First-principles data

| formula | space group | case | method | remark | result | measured |
|---|---|---|---|---|---|---|
| tetragonal Sr3HfSnO7 | I4mm | - | GGA-PBE | doubtful: it includes the strain energy of another functional's geometry | formation energy from the elements -2.75 eV atom⁻¹ | - |
| monoclinic Co3NiSi8 | C2/m | +2% uniaxial strain along [100], other dimensions held | PET-OMat-S (machine-learned potential) | - | total energy per atom referenced to zero strain 3.512 meV atom⁻¹; uniaxial normal stress (compression negative) 4.129 GPa | - |
| trigonal Hg6SSe2Te3 | P3m1 | - | PET-OMat-S (machine-learned potential) | - | compression modulus 36 GPa | - |
| PbSi3C3Sn | P3m1 | on the lattice of GeSi3C3Sn | r2SCAN+rVV10 | - | average DOS within approximately ±0.2 eV of the Fermi level 0.247 states/eV per atom | - |
| w-boron nitride | P63mc | - | HSE | - | theoretical smallest direct gap 9.968 eV | BN (hexagonal (h-BN), P63/mmc): smallest direct gap = 6.45 eV (film, doped, 300 K, photocurrent excitation spectroscopy) |
| open-framework silicon (Si24) | - | - | PET-OMAD-S (machine-learned potential) | - | arithmetic mean of the Voigt and Reuss shear moduli 43.35 GPa; modulus of elasticity (Hill average) 109.7 GPa; ν (Hill average) 0.265; Vickers hardness HV from an empirical formula 6.546 GPa; longitudinal sound velocity vl (polycrystalline) 7.921 km/s; polycrystalline shear wave velocity 4.476 km/s | Si (Fd-3m): shear modulus = 65 GPa, Young's modulus = 162 GPa, Poisson's ratio = 0.28 (298 K), Vickers hardness = 11.7 GPa (175 g load), transverse speed of sound = 5.34 km/s; Si (cubic, Fd-3m): longitudinal speed of sound = 9 km/s |
| rhombohedral ordered Ga0.5Al0.5P0.5As0.5 | R3m | -0.5% biaxial strain in the (11-20) plane | GGA-PBEsol | - | total energy per atom referenced to zero strain 0.586 meV atom⁻¹; average in-plane stress (σxx + σyy)/2 (tensile > 0) -0.813 GPa | - |
| cubic perovskite RbMgF3 | Pm-3m | - | WC | - | compression modulus 71 GPa | - |
| CsCl-type rubidium bromide | - | - | PW91 | - | theoretical bandgap energy 4.21 eV | RbBr (Fm-3m): optical gap = 6.6 eV (lowest absorption peak) |
| trigonal ordered Sc0.25Al0.75N | P3m1 | - | DFT-LDA | - | theoretical bandgap energy 2.90 eV | - |
| cubic tin monoxide | F-43m | - | DFT-LDA | doubtful: it includes the strain energy of another functional's geometry | ΔE relative to Cmc21 388.1 meV atom⁻¹ | - |
| rhombohedral ordered Zn0.5Cd0.5WO3 | R3 | at 10 GPa | GGA-PBEsol | - | average DOS within approximately ±0.2 eV of the Fermi level 0.438 states/eV per atom | - |
| L12 LaPb3 | Pm-3m | +2% biaxial strain in the (001) plane, other dimensions held | DFT-LDA | - | theoretical bandgap energy 0.00 eV | unstrained LaPb3 (Cu3Au type, Pm-3m): band gap = 0 eV (a metal, no gap) |
| cubic Sr2CaMoO6 | Fm-3m | - | r²SCAN | - | me* 0.90 m_e | - |
| tetragonal ordered Ge0.75Si0.25 | P-4m2 | - | GGA-PBEsol | - | atomic volume 22.2 Å³/atom | - |
| trigonal In5GaPAs5 | P3m1 | +0.75% biaxial strain in the (0001) plane | PET-OMat-S+D3(BJ) (machine-learned potential) | - | atomic volume 27.4 Å³/atom | - |
| TiSiC2 | R3m | +0.8% uniaxial strain along [11-20] | GLLB-SC | doubtful: the k-points may have missed a band edge, or a crossing of bands | me* 1.13 m_e | - |
| monoclinic TaW2SiGe5 | Cm | - | r2SCAN+SOC | doubtful: it includes the strain energy of another functional's geometry | formation energy from the elements 0.00 eV atom⁻¹ | - |
| tetragonal KSn2Cl5 | I4/mcm | - | GGA-PBE | - | unit cell dimension a 8.111 Å; c-axis lattice parameter 14.43 Å; ρ_calc 3.176 g/cc; mean NN distance 2.765 Å; minimum first-shell distance around K 3.467 Å; maximum distance from K to its first-shell neighbors 3.606 Å | - |
| rhombohedral AgInAsI | R3m | -3% biaxial strain in the (11-20) plane | DFT-LDA | - | total energy per atom referenced to zero strain 12.91 meV atom⁻¹; average in-plane stress (σxx + σyy)/2 (tensile > 0) -2.295 GPa | - |
| monoclinic ordered Ta0.5Nb0.5Sb | Cm | - | PW91 | doubtful: it includes the strain energy of another functional's geometry | formation energy from the elements -0.05 eV atom⁻¹ | - |
| 2H-silicon carbide | P63mc | +2% biaxial strain in the (11-20) plane | MEAM (force field) | - | total energy per atom referenced to zero strain 13.01 meV atom⁻¹; average in-plane stress (σxx + σyy)/2 (tensile > 0) 9.782 GPa | - |
| hexagonal perovskite cesium magnesium chloride | - | -1.5% biaxial strain in the (0001) plane | GGA-PBE | - | minimum optical phonon frequency ω_min at the Γ point (imaginary modes negative) 31.60 cm^-1 | - |
| orthorhombic TiH2Br2 | Cmmm | - | DFT-LDA | - | atomic volume 20.8 Å³/atom | - |